DFT results

- orthorhombic BaCr2O6Ru (Ama2): r²SCAN+U volume 14.2 Å^3/atom
- orthorhombic CuMg2NiO4 (Imma): HSE calculated minimum vertical gap between the valence and conduction bands 3.66 eV, calculated density 5.21 g cm⁻³, signed distance to the hull of all other phases (positive above) 50 meV per atom
- tetragonal F6FeMn2 (P42/mnm): r²SCAN heat of formation -2.72 eV atom⁻¹
- VNi6Al (P4/mmm): r²SCAN volume 10.9 Å^3/atom
- Cd3NiCr8S16 (Cc): r²SCAN volume 18.7 Å^3/atom
- tetragonal Ga3NbV4 (P4/mmm): r²SCAN volume 14.9 Å^3/atom
- tetragonal Mo2Si (I4/mcm), (101) facet: r²SCAN surface energy per unit area 2.46 J/m2
- tetragonal Fe2Ga4Li (P4/mmm), (111) facet: r²SCAN electron work function 4.08 eV
- CuCoIn2Se5 (I-42d): r²SCAN+rVV10 calculated density 5.59 g cm⁻³, signed distance to the hull of all other phases (positive above) 83 meV per atom, cohesive energy (E_coh) 3.55 eV atom⁻¹, N(E_F) 0.58 per eV per atom
- ErZrSbO5 (Pca21): r²SCAN+rVV10 (remark: 4f levels left out) calculated bandgap 4.24 eV
- orthorhombic As2Ga2Zn (Pmn21): r²SCAN+rVV10 volume 21.0 Å^3/atom
- Zr2Sb2O7 (Cc): r²SCAN elastic shear modulus 40 GPa, Young modulus 100 GPa
- hexagonal CdMoS2 (P-6m2): r²SCAN elastic shear modulus 29 GPa, Young modulus 73 GPa
- Sb2Te2S (R-3m): HSE06 with spin-orbit coupling reciprocal-space spacing of the Weyl points (WPs) closest to the Fermi level with the HSE06 hybrid functional 0.00 Å⁻¹, log₁₀ of the HSE06 free-electron density n (cm⁻³) at 300 K 16.9
- orthorhombic AlCo3Fe2 (Cmmm): r²SCAN calculated bandgap 0.00 eV
- B3 zinc(II) oxide: r²SCAN volume 11.8 Å^3/atom [lab value: ZnO (P63mc): volume = 11.80 Å³/atom (diffraction)]